DFT results

a collision-limit estimate on r2SCAN-D4//PBE0-D3(BJ) gives the gas-phase reaction NiMe2(tmeda) → NiMe(tmeda) + Me (tmeda: tetramethylethylenediamine) (remark: not checked against measurements) a log10 of an upper bound on the high-pressure rate constant in s⁻¹ (200 °C) of -3.1, a log10 of an upper bound on the high-pressure rate constant in s⁻¹ (300 °C) of 0.9 and a log10 of an upper bound on the high-pressure rate constant in s⁻¹ (400 °C) of 3.7.
RPBE//rev-vdW-DF2 predicts that the reaction Ru(tmm)(CO)3(g) + 1/3 Si3H8(g) → RuSi(s) + 2 C2H4(g) + 3 CO(g) + 1/3 H2(g) (tmm: trimethylenemethane) (remark: this method missed its lab check, putting depositions too far uphill) has an electronic reaction energy of 0.93 eV, a reaction free energy with each gas at 1 bar (200 °C) of -1.94 eV, a reaction free energy with each gas at 1 bar (300 °C) of -2.51 eV and a reaction free energy with each gas at 1 bar (400 °C) of -3.07 eV.
RPBE//rev-vdW-DF2 predicts that the surface reaction MoO$_{2}$Cl_ads → MoO$_{2}$_ads + Cl_ads on single-crystal Mo(110) (remark: this method puts whole depositions too far uphill) has a reaction energy (each species adsorbed separately) of -0.39 eV.
rev-vdW-DF2 predicts that CCHCH$_{2}$CHCCH$_{2}$CH$_{2}$CO/Ir(111) (remark: this method missed its lab check) has a formation energy (against CH4(g), H2O(g) and H2(g)) of 6.22 eV.
r2SCAN predicts that an O atom (bonded to 3 In and 1 Zn; 2.90 Å from the defect) at an O vacancy (charge 0; the missing O was bonded to 1 In and 2 Zn; nearest metals In at 1.7 Å, Zn at 1.7 Å, Zn at 2.6 Å, In at 3.5 Å and In at 3.6 Å) in amorphous In-Zn oxide (In:Zn = 5:1) (remark: such values missed their lab check; a learned potential made the glass) has a quadrupole coupling C_Q of ¹⁷O of -2.15 MHz and a field-gradient asymmetry η of 0.53.
r2SCAN+rVV10 predicts that the reaction Si-CH3 + HBr → Si-Br + CH4 of one molecule with one Si-CH3 bond in hydrogenated amorphous silicon carbonitride (SiCN:H) with 39% H (modelled as Si36N22C28H54) (at one 1.86 Å bond picked as typical, with the attacked Si bonded to 2 N and 2 C, and the leaving C to 3 H and 1 Si at angles of 110°, 111° and 112° to the bond) (remark: the glass is a bond-switching model) has a calculated gap of the cell at Γ (before the molecule comes) of 3.81 eV, a calculated gap of the cell at Γ (with the molecule beside it, before it reacts) of 3.81 eV, a calculated gap of the cell at Γ (at the transition state) of 2.13 eV and a calculated gap of the cell at Γ (in the product) of 3.89 eV.
r2SCAN gives W substituting for Al at the Σ3 (112)[1$\bar{1}$0] symmetric tilt grain boundary in NiAl with the CsCl structure (one segregated atom for every 0.80 nm² of boundary) (remark: not checked against measurements) a Rice-Wang change in the work of separation per solute atom (negative if embrittling) (solute at its most stable site on either fracture surface) of -0.31 eV, a change in the work of separation per area (solute at its most stable site on either fracture surface) of -0.06 J/m² and a free-surface segregation energy from a substitutional site in bulk NiAl (negative if bound) (solute at its most stable site on either fracture surface) of -0.46 eV.
r2SCAN predicts that the Σ61 (650)[001] symmetric tilt grain boundary in diamond-cubic Si (remark: may depend on the cell's size) has a radius of the largest interstitial hole, to the nearest nucleus of 2.55 Å.
HSE06 predicts that Ni on In's site in In3AlAs4 [P-43m] (an ordered alloy) (remark: spin-orbit coupling matters here, and is left out; less sure for a partly filled d or f shell; this method missed its lab check) has a transition level above valence band (0/-1) of 0.07 eV and a transition level below conduction band (0/-1) of 0.97 eV.
rev-vdW-DF2 gives the reaction NH* + O* → OH* + N* on N-terminated ε-TaN(10-11) (remark: not checked against measurements) a reaction energy (each species adsorbed separately) of 1.06 eV.
PBEsol gives ZrO$_{2}$, tetragonal, S.G. P42/nmc, 6.25% of cation sites occupied by Ge (epitaxial constraint: polar phase (111), biaxial strain -2%, orientation of lowest energy for this phase, 1 SQS, Zr$_{30}$Ge$_{2}$O$_{64}$) (remark: not checked against measurements) a shortest edge of the pseudocubic cell of 5.046 Å, a middle edge of the pseudocubic cell of 5.052 Å and a longest edge of the pseudocubic cell of 5.221 Å.
r2SCAN-D4//ωB97X-D3(BJ) gives the gas-phase dissociation HfCl2(OEt) → HfCl2 + OEt (remark: not checked against measurements; a structure keeps a stray imaginary mode) a bond dissociation energy at 0 K of 5.30 eV.
transition-state theory with Eckart tunneling on PW6B95-D3(BJ)//ωB97X-D3(BJ) gives the gas-phase reaction C6H5NH2 + SiH(NH2)3 → H2 + Si(NH2)3(NHC6H5) (second reactant: a molecular model of a hydride on nitride; surface modeled: silicon nitride) (remark: not checked against measurements) a log10 of the rate constant in cm³ molecule⁻¹ s⁻¹ (100 °C, high-pressure limit) of -35.2, a log10 of the rate constant in cm³ molecule⁻¹ s⁻¹ (200 °C, high-pressure limit) of -31.3, a log10 of the rate constant in cm³ molecule⁻¹ s⁻¹ (300 °C, high-pressure limit) of -28.7 and a log10 of the rate constant in cm³ molecule⁻¹ s⁻¹ (400 °C, high-pressure limit) of -26.8.
r2SCAN+rVV10 gives calcium- and zirconium-codoped wurtzite AlN, with 16.7% and 16.7% of cation sites occupied, respectively ((0001) layer biaxially strained by 0%, one Al$_{32}$Ca$_{8}$Zr$_{8}$N$_{48}$ quasirandom cell, no configurational averaging) a volume per cation site of 24.35 Å³, a c/a ratio of 1.557, a mean internal parameter u of 0.3902 and a mean in-plane stress (positive if tensile) of 0.0 GPa.
one-shot HSE06 on r2SCAN+rVV10 orbitals and geometries gives a freestanding (10$\bar{1}$0)-oriented α-Ga$_{2}$O$_{3}$ (corundum structure, R$\bar{3}$c) film 7 cation layers thick (5.0 x 5.0 x 13.4 Å reference cell for hkl, uncovered surfaces) (remark: not checked against measurements) a surface energy (mean of both faces) of 1.5 J/m2, an energy relative to the bulk β (C2/m) phase of 532.3 meV per cation and an energy of the crystal that it was cut from relative to the bulk β (C2/m) phase of 72.4 meV per cation.
r2SCAN+rVV10 predicts that the reaction BuSH → SBu* + H* (by S-H scission, opening one of the surface's Si-O bonds; BuSH = butanethiol) on Si-H-terminated α-cristobalite SiO$_{2}$(101) (4.9 groups/nm²) (lateral cell area: 1.63 nm²) has a length of the new H-O bond in the product of 0.96 Å and a length of the new S-Si bond in the product of 2.13 Å.
scalar-relativistic LDA gives a two-atom system of uncharged Cs and Re in free space (lowest state found, referenced to the free atoms) (remark: not checked against measurements; lacks spin-orbit coupling, which matters here) an interaction energy (1.2 Å apart) of 134.7 eV, an interaction energy (1.3 Å apart) of 87.93 eV, an interaction energy (1.4 Å apart) of 57.43 eV, an interaction energy (1.5 Å apart) of 37.60 eV, an interaction energy (1.6 Å apart) of 24.26 eV and an interaction energy (1.8 Å apart) of 9.174 eV.
r2SCAN gives interstitial H near the interface of SiO$_{2}$ with the polar 4H-SiC faces, (0001) and (000-1) (4.7 Å into the 4H-SiC from interface 2, the C face, (000-1), of 4H-SiC against SiO2, bonded to 1 C + 1 Si at charge +1, bonded to 3 Si at charge -1) (remark: one site in one model; shallow levels aren't counted) a stable charge with the Fermi level at the VBM of 4H-SiC of 1 e and a stable charge with the Fermi level at the CBM of 4H-SiC of -1 e.
rev-vdW-DF2 predicts that CH$_{2}$C adsorbed on the Al/Sc-terminated Al$_{3}$Sc(111) surface has a shortest bond from adsorbate C to surface Al of 2.05 Å, a shortest bond from adsorbate C to surface Sc of 2.25 Å, a C-C bond length within the adsorbate of 1.35 Å and a C-H bond length within the adsorbate of 1.10 Å.
LAK on r2SCAN geometries predicts that an O atom (bonded to 2 Ga and 1 Zn; 3.85 Å from the defect) at an O vacancy holding two H (charge +2; as one H on metal and a hydroxyl; the missing O was bonded to 2 Ga and 1 Zn; nearest metals Ga at 1.7 Å, Ga at 2.1 Å, Zn at 2.2 Å, Zn at 3.3 Å and Zn at 3.5 Å) in amorphous ternary oxide containing gallium and zinc in a mole ratio of 1 to 1 (remark: such values missed their lab check; a learned potential made the glass) has a quadrupole coupling C_Q of ¹⁷O of 4.64 MHz.
r2SCAN predicts that Mg-substituted GaN (P63mc, Ga-site dopant fraction 1.39%, dopant density 6.1×10²⁰ cm⁻³) (neutral dopants in a periodic supercell, undoped r2SCAN lattice parameters, without SOC) (remark: not checked against measurements) has a Fermi level below the valence band edge (undoped host with as many holes in jellium) of 0.103 eV.
r2SCAN predicts that O segregated interstitially to the Σ9 (114)[1$\bar{1}$0] STGB in bcc W (coverage of 1 O per 0.21 nm² of grain boundary, strained in tension perpendicular to the boundary at 0 K without Poisson contraction, 34-site bicrystal supercell with a smallest lateral dimension of 4.5 Å and boundaries separated by 13 Å) (remark: not checked against measurements; a rearranged structure's, as its atoms slid first; usually a few % past an instability) has an ideal tensile strength (the highest normal stress) of 27.7 GPa.
r2SCAN+rVV10 predicts that zb-Zn$_{0.67}$Mg$_{0.33}$O:Y with Y on 4.17% of cation sites and compensating cation vacancies on 2.08% (zero stress, one Zn$_{29}$Mg$_{16}$Y$_{2}$O$_{48}$ special quasirandom structure (SQS)) (remark: not checked against measurements) has a lattice constant a of 4.560 Å.
HSE06 predicts that chlorine incorporated in place of oxygen in an amorphous oxide of In, Ga and Zn in the atomic ratio 3:1:1 (O site, first coordination shell in the undefected structure: 2 Ga (1.85, 1.95 Å) + 1 In (2.16 Å)) (remark: a learned potential made the glass; not checked against measurements; one site in one model) has a transition level below conduction band (+1/-1) of -1.60 eV.
r2SCAN gives the Ge primary knock-on atom (PKA) in Ge [Fd$\bar{3}$m] (4-fold coordinated by Ge, 144 atoms in the cell, 0 K, knock-on direction ≈3° from [$\bar{1}$$\bar{1}$$\bar{1}$] and 69° from an outward bond vector, Ge atom 4.2 Å ahead and 2.1 Å off that line, one run with recoil energy 9.95 eV) (remark: not checked against measurements) an energy stored in the relaxed damage of 6.01 eV.
Experiment gives CaGa (Cmcm) a = 4.193, b = 11.447, c = 4.385 Å (diffraction, on the paper's own axes). r2SCAN gives the Ca-Ga compound CaGa [Cmcm] (a < c < b) (remark: the lattice has imaginary phonons at 295 K in one or more functionals) a lattice constant a of 4.125 Å, a lattice constant b of 11.459 Å and a lattice constant c of 4.361 Å.
HSE06 predicts that nickel gold silicide (Ni$_{3}$AuSi$_{6}$) [R$\bar{3}$m] (after r2SCAN structural relaxation) has a ballistic conductance per area (across the (0001) plane) of 0.229 ×10¹⁵ S/m², a ballistic conductance per area (across the (10-10) plane) of 0.529 ×10¹⁵ S/m², a ballistic conductance per area (across the (11-20) plane) of 0.503 ×10¹⁵ S/m² and a ballistic conductance per area (across the (10-11) plane) of 0.526 ×10¹⁵ S/m².
LAK ΔSCF on r2SCAN geometries gives an In atom (with a share of the trapped electrons; neighbours O at 2.09, 2.10, 2.30 and 2.31 Å; nearest metal In at 2.74 Å; 2.71 Å from the defect) at interstitial H (charge -1; as a hydroxyl; nearest metals Zn at 2.5 Å, In at 2.7 Å, In at 2.7 Å, Zn at 3.1 Å and In at 3.3 Å) in underdense amorphous InGaZnO$_{4}$ of density 5.24 g/cm³ (remark: not checked against measurements; a learned potential made the glass; it may ionize in a larger cell; metals trap two of the electrons, and in HSE06 such forms are almost never as stable as charge +1; includes a lasting rearrangement of the glass; without the cell's charged background, about 0.2 eV higher per unit of positive charge) a core-level In 3d binding-energy shift (relative to its element's mean in the defect-free film) of -0.92 eV.
r2SCAN ΔSCF on HSE06 geometries predicts that an O atom (bonded to 1 H at 0.97 Å and 2 Al at 1.85 to 2.05 Å; bonded to the added H; 3.9 Å into the amorphous Al2O3 from the interface at the N face (000-1) of GaN) at interstitial H (charge +1; 3.5 Å into the amorphous Al2O3 from the interface at the N face (000-1) of GaN) in a stack of Al$_{2}$O$_{3}$/GaN(0001) (remark: atoms' shifts narrowly missed their lab check; one small model of the interface; the glass has partly ordered; includes a wider rearrangement of the stack) has a core-level O 1s binding-energy shift (relative to the same atom without the defect) of 1.74 eV.
r2SCAN gives an added Ru atom in a-Ti$_{37}$Al$_{27}$C$_{36}$ (relaxed from the largest voids, site-averaged) (remark: not checked against measurements; a learned potential made the glass; the glass settled further at some sites) a solution energy (against bulk Ru) of -1.00 eV.
scalar-relativistic LDA gives a two-atom system of uncharged Ca and Se in free space (lowest electronic state obtained, classical binary collision, repulsive part of the potential only, energy in the centre-of-mass frame) (remark: not checked against measurements) a momentum-transfer cross section (at 100 eV) of 3.97 Å², a momentum-transfer cross section (at 300 eV) of 2.35 Å², a momentum-transfer cross section (at 1000 eV) of 1.15 Å² and a momentum-transfer cross section (at 3000 eV) of 0.565 Å².
binary-encounter-Bethe (BEB) theory on Hartree-Fock orbitals with an ωB97M-V threshold predicts that gaseous SnMe(OMe) (name: methoxo(methyl)tin) (remark: not checked against measurements) has a total electron-impact ionization cross section at 70 eV of 11.5 Å², a total electron-impact ionization cross section at 100 eV of 11.0 Å², a total electron-impact ionization cross section at 200 eV of 8.63 Å², a total electron-impact ionization cross section at 500 eV of 5.00 Å² and a total electron-impact ionization cross section at 1000 eV of 3.02 Å².